Simulation summary

Task: estimate the DFT (PBEsol) result for Ti<sub>2</sub>V<sub>2</sub>Si<sub>2</sub>C [Cm] (pressure: 9 GPa).
Answer: mean atomic volume 12.4 A^3/atom

Task: estimate the rMS-RPBEl result for lead ferrotantalate [P4/mmm] (remark: not the ground state).
Answer: theoretical bandgap 0.00 eV

Experimentally, CuGaS2 (I-42d) has a volume of 18.75 Å³/atom (diffraction).
Task: estimate the r2SCAN meta-GGA result for CuAu-ordered CuGaS2 [P-4m2].
Answer: mean atomic volume 18.6 A^3/atom

Q: What does r2SCAN meta-GGA give for dithallium pentasulfide [C2/m]?
A: The effective mass of electrons is 0.29 m0.

Task: estimate the HSE12s result for Sc<sub>4</sub>Hf<sub>2</sub>TlIn [P4/mmm] (+1.5% equibiaxial strain in (001)).
Answer: mean atomic volume 23.5 A^3/atom

Q: What does HSE06+D3(BJ) give for ordered Hf<sub>0.8</sub>Zr<sub>0.2</sub>S<sub>2</sub> [C2/m]?
A: The theoretical minimum direct energy gap is 1.800 eV.

Task: estimate the GW (G₀W₀@PBE) result for TaNbO<sub>5</sub> [Pm].
Answer: theoretical bandgap 2.97 eV

Q: What does r2SCAN meta-GGA give for Ag<sub>4</sub>C<sub>4</sub>N<sub>4</sub>Te<sub>3</sub>S [Pm] (+4.5% equibiaxial strain in (001))?
A: The 50th-percentile optical transition energy is 5.625 eV.

Q: What does HSE06 hybrid DFT give for CsKH<sub>2</sub>Br<sub>4</sub> [I422] (remark: doubtful)?
A: The m<sub>h</sub>* (harmonic average over directions) is 1.233 m0.

Q: What does r2SCAN+rVV10 give for PtVMoTe6 [Cm]?
A: The mean bond length between the Te site and its 3 nearest neighbours is 2.713 Å.

Task: estimate the r2SCAN meta-GGA result for GeSnC [I-4m2].
Answer: ΔH<sub>f</sub> 0.70 eV atom⁻¹

Task: estimate the vdW-DF2 result for Sn<sub>5</sub>Zn<sub>2</sub>Se<sub>3</sub>Te<sub>4</sub> [Imm2] (remark: doubtful: it includes the strain energy of another functional's geometry).
Answer: ΔH<sub>f</sub> -0.18 eV atom⁻¹